DFT results

* In3Ga3WO12 (R3), +2% biaxial strain in the (0001) plane: GGA-PBE computed bandgap 1.90 eV
* AgLaO₃ (Pm3̄m, #221): PW91 computed bandgap 0.00 eV
* ZrTiS2Se2 (P3m1), -4.5% biaxial strain in the (0001) plane, other dimensions held: PBE+D3(BJ) computed bandgap 0.00 eV
* SrNa₄CS (P6̄m2, #187): PBE+D3(BJ) computed bandgap 0.00 eV
* zinc telluride (ZnTe) (F4̄3m, #216): GGA-PBE computed bandgap 1.06 eV [expt.: band gap = 2.3 eV (300 K)]
* NiPt₃Ge₂Si₂ (Pm, #6): vdW-DF-cx computed bandgap 0.00 eV
* HfSe₂O₆ (P2₁/c, #14): PBE0+D3(BJ)-ATM computed bandgap 6.48 eV
* ReMoNb₂SeS₇, atomically thin sheet, -1.5% equibiaxial in-plane strain: r2SCAN meta-GGA computed bandgap 0.00 eV
* ZnAgLuP₂ (P3m1, #156): HSE06@PBE computed bandgap 1.02 eV
* Y₂GeSnO₇ (Cm, #8): HSE03 computed bandgap 4.72 eV
* ordered Hf₀.₅Zr₀.₅SiO₄ (I4̄m2, #119), +2.4% [100] uniaxial strain, lateral dimensions fixed: HSE06@PBE computed bandgap 6.71 eV
* TeCrO₆ (Amm2, #38): r²SCAN+rVV10 computed bandgap 0.00 eV
* InYN₂ (R3̄m, #166): PW91 computed bandgap 1.55 eV
* MgCdBaTeO₆ (F4̄3m, #216): HSE06@PBE computed bandgap 1.85 eV
* spinel cadmium gallate, (001) plane strained biaxially by -1%: GGA-PBEsol computed bandgap 1.73 eV [expt.: unstrained CdGa2O4 (Fd-3m): band gap = 3.5 eV (powder, diffuse reflectance)]
* cinnabar-type HgSe (P3221), +1.5% biaxial strain in the (0001) plane: HSEsol computed bandgap 1.21 eV [expt.: unstrained HgSe (F-43m): band gap = 0.0 eV (zero-gap material)]
* aluminum nitride (AlN) (P6̄m2, #187), under 3 GPa: GGA-PBEsol (remark: doubtful: the gap is so narrow that the bands may be crossed or inverted) computed bandgap 0.06 eV [expt.: AlN (2H, P63mc) at ambient pressure: band gap = 6.2 eV (300 K)]
* ordered K₀.₅Li₀.₅HS (P4̄m2, #115), under 8 GPa: GGA-PBEsol computed bandgap 2.28 eV
* Ge₃TiO₈ (Cmmm, #65), lattice fixed to that of Hf₃TiO₈: GGA-PBE computed bandgap 0.00 eV
* HfTiS4 (P2/m), +2.25% shear strain between [010] and [001]: HSE06 hybrid DFT computed bandgap 0.78 eV
* Ge2PBr, sheet, -2.4% uniaxial strain along a shortest lattice vector: HSE06@PBE computed bandgap 1.60 eV
* ordered Sc₀.₈₇₅Al₀.₁₂₅N (C2/m, #12), under uniaxial strain of -1.2% in the [100] direction: GGA-PBEsol computed bandgap 0.00 eV
* hexagonal zinc selenide: GW (G0W0@PBE) computed bandgap 2.42 eV [expt.: band gap = 2.83 eV (wurtzite, 300 K, direct)]
* hexagonal gadolinium oxide, (0001) plane strained biaxially by -1%: HSE06 hybrid DFT (remark: doubtful: the k-points may have missed a band edge, or a crossing of bands) computed bandgap 5.59 eV [expt.: unstrained Gd2O3 (Ia-3): band gap = 5.3 eV (approximate)]
* ordered W₀.₇₅Mo₀.₂₅O₃ (P4mm, #99): HSE06@PBE computed bandgap 1.81 eV
* ZrSi₂O₆ (C2, #5), under uniaxial strain of -1% in the [100] direction: GLLB-SC computed bandgap 8.94 eV
* Au2CuSn3 (P-3m1), -2% uniaxial strain along [1-100]: GGA-PBE computed bandgap 0.00 eV
* ZnPbSSe (P3m1, #156): revPBE+D3(BJ) computed bandgap 0.30 eV
* Mg₇S₆Se (Imm2, #44): HSE06 hybrid DFT computed bandgap 3.99 eV
* lead bromide (PbBr₂) (Cmce, #64), (001) plane strained biaxially by +1%: HSE06 hybrid DFT computed bandgap 3.19 eV [expt.: unstrained PbBr2 (Pnma): optical gap = 3.97 eV (8 K, polarized reflectance)]
* CdBi₂ (I4/mmm, #139), lattice fixed to that of Bi₂Pd: PBE+D3(BJ) computed bandgap 0.00 eV
* Cd₂AgCCl (Pmm2, #25), P4mm-ordered: HSE06@PBE computed bandgap 1.84 eV